HfSiO₄ (Pmn2₁), (100) surface, slab thickness = 8.9 Å; HSE06@PBE; calculated energy band gap: 4.91 eV [measured: bulk HfSiO4 (amorphous): band gap 6.0 eV]
Ge₅SiN₈ (I4̄), neutral missing N atom (next to 2 Ge and 1 Si), simulation box of 28 atoms; GGA-PBE; average outward breathing displacement of the defect's nearest neighbours: -0.042 Å; largest host-atom relaxation distance: 0.173 Å
ZnCdSe₂O₆ (P2₁/c); r²SCAN (remark: doubtful: it includes the strain energy of another functional's geometry); E_mix (ref. CdSeO₃ and ZnSeO₃, both Pnma): 1.408 meV atom⁻¹
ZnCl₂ (R3̄m); PBE+D3(BJ); cell parameter a: 3.553 Å; c: 17.42 Å; density ρ: 3.565 g cm⁻³; avg. NN distance rNN: 2.468 Å; mean interlayer spacing ⟨d⟩: 5.806 Å [measured: ZnCl2 (phase not stated): density 2.91 g/cm³]
Ga₂Al₃P₅ (Imm2), neutral antisite Ga on the Al sublattice (site 2 of 2), 30-atom supercell, referenced to the pure elements; SCAN (remark: doubtful: it includes the strain energy of another functional's geometry); ΔEf: 0.61 eV
Al₈Te₄SeS₃, neutral antisite Se on the Te sublattice (site 1 of 2) in a sheet, simulation box of 32 atoms; r²SCAN (remark: doubtful); E_vac − E_VBM: 5.48 eV
PtSn4 (Ccce), (001) surface, 6.4 Å film; GGA-PBEsol; mean density of states in a window of roughly ±0.2 eV centred on EF: 0.503 states/eV per atom
HfTa₄Nb₂C₇ (R3m), P substituting for C (site 2 of 7), 14.3% P doping; optB88-vdW; mean density of states in a window of roughly ±0.4 eV centred on EF: 0.377 states/eV per atom
C54 TiSi2 (Fddd), neutral N interstitial, under +2.4% of biaxial strain in the (001) plane, 36-atom cell; AM05; mean density of states in a window of roughly ±0.4 eV centred on EF: 0.354 states/eV per atom
LiAsSe₂ (C2/m), (110) surface, slab thickness = 10.8 Å; HSE06@PBE (remark: doubtful: the cells may differ in a second way, such as a distortion that only some of them made, so their differences needn't come from the stated change); calculated energy band gap: 0.66 eV [measured: bulk LiAsSe2 (Cc): band gap 1.11 eV (powder)]
Ge₂TeSe (Pmc2₁), ultrathin sheet, 1-layer; PBE0@PBE; calculated minimum vertical band gap: 1.851 eV
InTe (C2/m), (110) surface, slab thickness = 16.6 Å; WC (remark: doubtful: it includes the strain energy of another functional's geometry); surface energy per unit area: 0.29 J m-2
hcp Ag (P63/mmc), neutral O interstitial, 36-atom cell, from the pure elements; MACE-MPA-0 (machine-learned potential); ΔEf: 0.13 eV
alpha-cristobalite SiO2 (P41212), B substituting for Si, 1 in 8; GGA-PBE (remark: doubtful: it includes the strain energy of another functional's geometry); substitution energy: 3.79 eV
Cd₂STe (P3m1); GGA-PBE; cell parameter a: 4.434 Å; c: 7.276 Å; density ρ: 5.154 g cm⁻³; avg. NN distance rNN: 2.647 Å; mean bond length at the Te site for 4-fold coordination: 2.818 Å
InGaZnO4 (R3m), neutral In vacancy, 28-atom cell; GGA-PBEsol; calculated largest eigenvalue gap in the neighborhood of the Fermi level: 1.493 eV; calculated electronic gap between occupied and empty levels: 0.000 eV [measured: undoped InGaZnO4 (R-3m): band gap 3.5 eV (single crystal)]
NiPdGe₂ (Pmn2₁), (100) surface, slab thickness = 7.0 Å; optB86b-vdW; mean density of states in a window of roughly ±0.2 eV centred on EF: 0.450 states/eV per atom
Hf₃TiN₄ (Pmm2), neutral missing N atom (next to 5 Hf and 1 Ti), simulation box of 32 atoms; LDA; mean density of states in a window of roughly ±0.4 eV centred on EF: 0.335 states/eV per atom
orthorhombic InS (Pnnm), (001) surface, slab thickness = 3.9 Å; r2SCAN+D4; conduction band minimum below the vacuum level: 3.94 eV
HfTiSiGe (P1), neutral Ti-on-Ge antisite (next to 4 Hf, 2 Si and 3 Ti), 32-atom cell, from the pure elements; GGA-PBE (remark: doubtful: it includes the strain energy of another functional's geometry); ΔEf: 2.36 eV
Ag₂CdO₄ (I4₁/amd), neutral missing Ag atom, simulation box of 28 atoms; PBEsol+D3(BJ); largest on-site spin moment: 0.555 μB
Ta₂SiGe (Imm2), neutral Si self-interstitial, simulation box of 32 atoms; PBE+rVV10L; mean density of states in a window of roughly ±0.4 eV centred on EF: 0.454 states/eV per atom
Mg₄GeSiO₈ (P3m1), neutral antisite Ge on the Mg sublattice (site 1 of 2), 28-atom supercell, referenced to the pure elements; GGA-PBE; ΔEf: 5.10 eV
SnSiC₂ (P4̄m2); GW (G0W0@PBE); calculated energy band gap: 1.55 eV